Simulation summary

Ta4N5 [I4/m] by r²SCAN -> unit cell dimension a 6.864 Å, lattice parameter c 4.267 Å; vs lab value: a = 6.835, c = 4.272 Å
BaMgSiS<sub>4</sub> [P2<sub>1</sub>/m, No. 11] by PBEsol -> calculated largest gap near E<sub>F</sub> 2.503 eV, calculated gap between the highest occupied and lowest unoccupied levels 2.503 eV
(100)-oriented Rb<sub>3</sub>O<sub>4</sub>F surface [I4/mmm, No. 139], 6.1 Å film by r²SCAN -> γ<sub>surf</sub> 0.35 J m⁻²
La2Pt4AlGe3 [P-4m2], neutral Pt vacancy (site 2 of 3), 30-atom cell, from the pure elements by PBEsol -> ΔE<sub>f</sub> 1.43 eV
MgLa2HfO6 [P21/c], N substituting for O (site 3 of 3), 8.33% N by PBEsol+SOC -> total spin moment per cell 0.999 μ_B, largest atomic spin magnetic moment 0.490 μ_B, largest single-atom μ<sub>orb</sub> (magnitude) 0.010 μ_B
Hf<sub>2</sub>Nb<sub>2</sub>In [I4/mmm, No. 139] by MS-PBEl -> N(E) within ~0.4 eV of E<sub>F</sub> 0.880 states/eV per atom
Lu<sub>2</sub>FeS<sub>4</sub> [Fd-3m, No. 227], Se<sub>S</sub> defect, 1 in 16 by PBEsol -> N(E) within ~0.4 eV of E<sub>F</sub> 0.483 states/eV per atom, spin polarisation of the electronic states near the Fermi level -97.81 %, total spin moment per cell 16.01 μ_B, largest atomic spin magnetic moment 3.231 μ_B
Y2ZnIn, (110) film, about 8 Å thick, with Ga for the outermost In by PBEsol -> average nearest-neighbor distance 3.045 Å, geometric thickness (center to center of the outermost atoms) 4.987 Å, nearest-neighbour distance from a substitution site to the rest of the slab 3.053 Å